Relaxed structures from a DFT study of Rh on Al's site in MgAl2O4 (Fd-3m)

They can include metastable forms and reference structures, such as a clean host or a free molecule. Learned potentials proposed many of the starting structures, and made any amorphous part.

A periodic cell (Al23Mg12O48Rh, charge +4, net moment 4 μB), relaxed in HSE06:
84
Lattice="-8.0847 -4.0424 4.0424 -4.0424 4.0424 8.0847 -4.0424 8.0847 -4.0424" pbc="T T T"
Al -6.044 8.076 -1.998
Al -4.05 6.09 -1.926
O -5.921 6.152 -1.904
O -9.992 3.92 -0.089
O -4.146 6.163 -0.076
O -5.949 7.948 -0.107
Al -2.009 2.003 0.016
Al -8.065 4.037 -0.011
Al -6.064 6.046 0.013
O -3.914 1.903 0.129
O -6.172 4.142 0.132
O -7.981 5.946 0.098
Mg -7.051 1.035 1.04
Mg -11.131 5.039 1.006
Mg -7.002 9.094 1.006
O -3.92 0.106 1.943
O -10.262 1.884 1.868
O -2.116 1.896 1.907
O -7.979 4.142 1.917
Al -8.102 6.011 1.946
O -6.218 5.953 1.935
Al -4.001 2.032 2.026
Al -6.068 4.035 2.037
O -8.184 -0.097 2.134
Al -10.063 -0.01 2.058
O -12.222 3.913 2.139
O -9.992 6.174 2.137
O -8.253 7.987 2.082
O -5.948 2.12 2.185
O -4.165 3.927 2.167
Mg -9.197 3.087 2.936
Mg -5.061 -1.006 3.044
Mg -5.035 7.037 3.001
O -8.188 -1.925 3.925
O -9.982 -0.088 3.936
O -8.209 6.192 3.937
O -10.055 7.982 3.892
Al -8.091 -0.082 4.039
O -4.075 2.135 3.954
O -5.982 3.894 3.968
Al -12.166 4.037 4.049
Al -10.204 6.029 4.026
Rh -8.102 8.095 4.038
O -6.218 0.167 4.139
Al -5.87 2.014 4.052
Al -4.008 4.056 4.051
O -10.238 4.155 4.134
O -8.017 9.961 4.119
O -8.258 1.892 4.224
O -12.053 5.944 4.154
O -6.152 8.182 4.169
Mg -11.134 0.985 5.079
Mg -7.047 5.066 5.077
Mg -11.142 9.104 5.119
O -6.258 1.939 5.896
O -10.221 5.952 5.912
Al -6.134 -0.021 6.018
O -7.993 0.09 5.951
Al -10.192 4.029 5.988
O -12.033 4.152 5.955
O -3.923 4.162 5.952
O -7.961 8.179 5.988
Al -12.133 6.069 6.064
Al -14.145 8.083 6.079
Al -8.133 1.953 6.164
O -10.006 2.127 6.184
O -8.266 3.941 6.247
O -14.04 6.159 6.218
O -5.949 6.181 6.187
O -12.245 7.958 6.189
Mg -5.095 3.067 7.012
Mg -9.122 -1.029 7.081
Mg -9.132 7.025 7.113
O -9.909 3.958 7.897
O -8.19 2.128 8.006
O -12.207 6.158 7.986
Al -10.092 1.961 8.101
Al -14.062 6.098 8.087
O -10.203 0.103 8.21
O -11.996 1.93 8.196
Al -8.002 4.032 8.189
O -6.153 4.134 8.205
O -10.21 1.934 9.986
Al -12.112 2.019 10.104
